DFT results

- Ge [R3̄m, No. 166]: r2SCAN+SOC volume 19 Å³ per atom; vs measured: Ge (Fd-3m): volume 22.63 Å³/atom (298 K, diffraction)
- Ba₃Hf₂MoO₉ [P3̄m1, No. 164], neutral Ba vacancy (site 2 of 2), 30-atom supercell: DFT (LDA) mean density of states in a window of roughly ±0.4 eV centred on E_F 0.277 states/eV per atom, degree of spin polarisation around E_F 13.98 %, cell spin magnetic moment 0.964 μ_B, largest atomic spin magnetic moment 0.858 μ_B
- SrCuO2 [Cmcm], (100) surface, 5.4 Å film: HISS calculated electronic band gap 0.0 eV; vs measured: SrCuO2 (Cmcm): optical gap 1.42 eV (roughly, for light polarised along the Cu–O chains, at 300 K, by optical absorption and photoreflectance, on a single crystal)
- ordered Sn₀.₅Ge₀.₂₅Si₀.₂₅ [Ama2, No. 40]: SG4 mean density of states in a window of roughly ±0.2 eV centred on E_F 0.104 states/eV per atom
- MgSc₅Cu₄Ni₂ [Cm, No. 8]: HSEsol mean density of states in a window of roughly ±0.4 eV centred on E_F 0.523 states/eV per atom
- TiTa2Ge2 [P4/mbm], (100) surface, 6.7 Å film: DFT-PBEsol electron work function 4.4 eV
- α-cristobalite GeO2 [P41212], (100) surface, 5.0 Å film: DFT-HSE06 ionization potential 9.5 eV
- Rh₂O₃(II), (100)-oriented surface, 3.6 Å thick film: r2SCAN+SOC (remark: doubtful: it includes the strain energy of another functional's geometry) surface energy 1.5 J/m^2
- Zr₂TiNbN₄ [P4mm, No. 99]: vdW-DF3-opt2 mean density of states in a window of roughly ±0.2 eV centred on E_F 0.370 states/eV per atom
- ScZnSn [Pnma, No. 62], (001)-oriented surface, 12.3 Å thick film: DFT-PBEsol electron work function 4.3 eV
- SrMgAg₂Zn₂ [P3̄m1, No. 164], (112̄0)-oriented surface, 6.8 Å thick film: DFT-r2SCAN (remark: doubtful) mean density of states in a window of roughly ±0.2 eV centred on E_F 0.572 states/eV per atom
- Fe₃O₄ [Amm2, No. 38], Al replacing Fe (site 1 of 2), substituted fraction x = 1/18: DFT-r2SCAN substitution energy E_sub -3.0 eV
- ordered ZnS₀.₂₅Te₀.₇₅ [I4̄2m, No. 121], (100)-oriented surface, 14.7 Å thick film: DFT-HSE06 electron affinity 3.4 eV
- BN [P6̄m2, No. 187], Au replacing B (site 1 of 2), 5.56% Au-doped: PBEsol+SOC cell spin magnetic moment 1.948 μ_B, largest atomic spin magnetic moment 0.405 μ_B, magnitude of the largest atomic orbital magnetic moment 0.065 μ_B
- CoB [I4₁/amd, No. 141], Fe replacing Co, substituted fraction x = 1/16: DFT-r2SCAN (remark: doubtful) cell spin magnetic moment 6.189 μ_B
- KBaSb [F-43m], (110) surface, 14.4 Å film: DFT-HSE06 calculated electronic band gap 1.3 eV